Q: What does DFT (r2SCAN) give for Mg3Cu2In [No. 123] (+0.75% (001) biaxial strain)?
A: The crystallographic density D_x is 4.886 g/cc, the average nearest-neighbor distance ⟨d_NN⟩ is 2.775 Å and the smallest first-neighbour distance of indium is 3.121 Å.

Task: estimate the hybrid DFT (HSE06) result for ordered Mg0.5Zn0.5Te [No. 115].
Answer: crystallographic density D_x 4.571 g/cc, average nearest-neighbor distance ⟨d_NN⟩ 2.718 Å, lattice parameter a 4.444 Å, c-axis lattice parameter 12.69 Å and mean distance between the magnesium site and the 4 closest atoms 2.781 Å

Q: What does DFT (r2SCAN) give for SrSnV2O8 [P-3m1]?
A: The crystallographic density D_x is 3.929 g/cc, the average nearest-neighbor distance ⟨d_NN⟩ is 1.799 Å, the lattice parameter a is 5.565 Å, the c-axis lattice parameter is 6.874 Å and the mean distance between the tin site and the 6 closest atoms is 2.032 Å.

Q: What does DFT (r2SCAN) give for Ca2SeF2 [I4/mmm]?
A: The crystallographic density D_x is 3.746 g/cc, the average nearest-neighbor distance ⟨d_NN⟩ is 2.485 Å and the Se–neighbour distance averaged over the 20 closest atoms is 3.466 Å.

Q: What does DFT (r2SCAN) give for TaV3CN [No. 44]?
A: The crystallographic density D_x is 8.440 g/cc, the average nearest-neighbor distance ⟨d_NN⟩ is 1.971 Å, the lattice parameter a is 3.918 Å, the b is 4.280 Å, the c-axis lattice parameter is 8.442 Å and the mean distance between the vanadium site and the 3 closest atoms is 2.008 Å.

Task: estimate the DFT-PBEsol result for In5PBi2Sb2 [C2/m].
Answer: crystallographic density D_x 7.790 g/cc, average nearest-neighbor distance ⟨d_NN⟩ 2.901 Å, lattice parameter a 15.57 Å, b 4.109 Å, c-axis lattice parameter 9.587 Å and lattice parameter β (conventional cell) 118.3 deg

As measured, unstrained ScS (NaCl type, Fm-3m) has a density of 3.66 g/cm³ (298 K).
Task: estimate the DFT (r2SCAN) result for rock salt scandium monosulphide [No. 225] (under uniaxial strain of +2.4% in the [110] direction).
Answer: crystallographic density D_x 3.586 g/cc, average nearest-neighbor distance ⟨d_NN⟩ 2.601 Å, smallest first-neighbour distance of sulfur 2.601 Å, maximum first-shell bond length around sulfur 2.619 Å and average transverse strain -0.702 %

Q: What does DFT (r2SCAN) give for Fr2AgAsCl6 [No. 225] (+2.4% (001) biaxial strain)?
A: The crystallographic density D_x is 4.697 g/cc, the average nearest-neighbor distance ⟨d_NN⟩ is 2.776 Å, the smallest first-neighbour distance of silver is 2.619 Å, the maximum first-shell bond length around silver is 2.846 Å and the (001) out-of-plane strain is -2.130 %.

Q: What does hybrid DFT (HSE06) give for CdZn4STe4 [No. 82]?
A: The crystallographic density D_x is 5.433 g/cc, the average nearest-neighbor distance ⟨d_NN⟩ is 2.541 Å, the lattice parameter a is 9.600 Å, the c-axis lattice parameter is 6.079 Å and the mean distance between the cadmium site and the 4 closest atoms is 2.805 Å.

Experimentally, unstrained Sr3SnO (perovskite type, Pm-3m) has a density of 4.78 g/cm³.
Q: What does DFT (r2SCAN) give for antiperovskite Sr3SnO (+1.2% (001) biaxial strain)?
A: The crystallographic density D_x is 4.760 g/cc, the average nearest-neighbor distance ⟨d_NN⟩ is 2.794 Å, the smallest first-neighbour distance of tin is 3.649 Å, the maximum first-shell bond length around tin is 3.683 Å and the (001) out-of-plane strain is -0.659 %.

Q: What does DFT (r2SCAN) give for CuGeSbTe [R3m]?
A: The crystallographic density D_x is 5.886 g/cc, the average nearest-neighbor distance ⟨d_NN⟩ is 2.560 Å, the lattice parameter a is 4.253 Å, the c-axis lattice parameter is 20.82 Å and the mean distance between the antimony site and the 4 closest atoms is 2.669 Å.

Task: estimate the DFT (r2SCAN) result for Ru2GeZn [No. 123].
Answer: crystallographic density D_x 10.49 g/cc, average nearest-neighbor distance ⟨d_NN⟩ 2.573 Å, lattice parameter a 2.992 Å, c-axis lattice parameter 6.015 Å and mean distance between the zinc site and the 14 closest atoms 2.794 Å

Q: What does DFT (r2SCAN) give for ordered Hf0.5Ti0.5Al3 [No. 187]?
A: The crystallographic density D_x is 4.955 g/cc, the average nearest-neighbor distance ⟨d_NN⟩ is 2.783 Å, the lattice parameter a is 5.639 Å, the c-axis lattice parameter is 4.725 Å and the mean distance between the hafnium site and the 12 closest atoms is 2.857 Å.

Task: estimate the DFT (r2SCAN) result for ordered Nb0.25Ta0.75 [No. 131].
Answer: crystallographic density D_x 14.27 g/cc, average nearest-neighbor distance ⟨d_NN⟩ 2.698 Å, lattice parameter a 5.369 Å, c-axis lattice parameter 5.132 Å and mean first-shell distance at the Ta site 3.036 Å

Q: What does DFT (r2SCAN) give for AgSnGaF6 [No. 149]?
A: The crystallographic density D_x is 5.014 g/cc, the average nearest-neighbor distance ⟨d_NN⟩ is 2.019 Å, the lattice parameter a is 5.696 Å, the c-axis lattice parameter is 4.836 Å and the mean distance between the silver site and the 6 closest atoms is 2.411 Å.

As measured, BaFBr (P4/nmm) has a density of 4.96 g/cm³ (tetragonal) and a = 4.503, c = 7.435 Å (PbFCl type).
Q: What does DFT (r2SCAN) give for matlockite-type BaFBr?
A: The crystallographic density D_x is 5.144 g/cc, the average nearest-neighbor distance ⟨d_NN⟩ is 2.917 Å, the lattice parameter a is 4.522 Å, the c-axis lattice parameter is 7.457 Å and the mean distance between the barium site and the 4 closest atoms is 2.670 Å.

Task: estimate the DFT (r2SCAN) result for ScPt6Al [No. 123].
Answer: crystallographic density D_x 16.93 g/cc, average nearest-neighbor distance ⟨d_NN⟩ 2.753 Å, lattice parameter a 3.945 Å, c-axis lattice parameter 7.831 Å and mean distance between the aluminum site and the 12 closest atoms 2.757 Å

Task: estimate the DFT (r2SCAN) result for In5GaAsPSb4 [No. 8].
Answer: crystallographic density D_x 5.471 g/cc, average nearest-neighbor distance ⟨d_NN⟩ 2.646 Å, lattice parameter a 19.36 Å, b 4.456 Å, c-axis lattice parameter 8.938 Å and lattice parameter β (conventional cell) 103.3 deg

Task: estimate the DFT (r2SCAN) result for BaYAgS3 [No. 63].
Answer: crystallographic density D_x 4.879 g/cc, average nearest-neighbor distance ⟨d_NN⟩ 2.654 Å, lattice parameter a 4.127 Å, b 13.72 Å, c-axis lattice parameter 10.35 Å and mean first-shell distance at the S site 2.759 Å

Experiment gives Li2PdO3 (C2/m) a = 5.121, b = 8.844, c = 5.109 Å (X-ray powder diffraction, on the paper's own axes).
Q: What does DFT (r2SCAN) give for Li2PdO3 [C2/m]?
A: The crystallographic density D_x is 5.179 g/cc, the average nearest-neighbor distance ⟨d_NN⟩ is 2.032 Å, the lattice parameter a is 5.111 Å, the b is 8.839 Å, the c-axis lattice parameter is 5.074 Å and the lattice parameter β (conventional cell) is 109.7 deg.

Q: What does DFT-PBEsol give for iron rhodium (FeRh) [No. 51] (remark: not the ground state)?
A: The crystallographic density D_x is 10.87 g/cc, the average nearest-neighbor distance ⟨d_NN⟩ is 2.531 Å, the lattice parameter a is 4.136 Å, the b is 2.628 Å, the c-axis lattice parameter is 4.461 Å and the mean distance between the iron site and the 12 closest atoms is 2.573 Å.

Task: estimate the DFT-PBEsol result for Sr3FeCu2O6 [No. 12].
Answer: crystallographic density D_x 5.767 g/cc, average nearest-neighbor distance ⟨d_NN⟩ 2.066 Å, lattice parameter a 8.782 Å, b 5.506 Å, c-axis lattice parameter 6.500 Å and lattice parameter β (conventional cell) 96.98 deg

Q: What does DFT (r2SCAN) give for Ba3Ca2As4 [No. 12]?
A: The crystallographic density D_x is 4.441 g/cc, the average nearest-neighbor distance ⟨d_NN⟩ is 2.924 Å, the lattice parameter a is 17.44 Å, the b is 4.934 Å, the c-axis lattice parameter is 7.282 Å and the lattice parameter β (conventional cell) is 109.1 deg.

Task: estimate the DFT-PBEsol result for AlNbO4 [C2/c].
Answer: crystallographic density D_x 5.321 g/cc, average nearest-neighbor distance ⟨d_NN⟩ 1.822 Å, lattice parameter a 6.721 Å, b 10.14 Å, c-axis lattice parameter 4.757 Å and lattice parameter β (conventional cell) 134.9 deg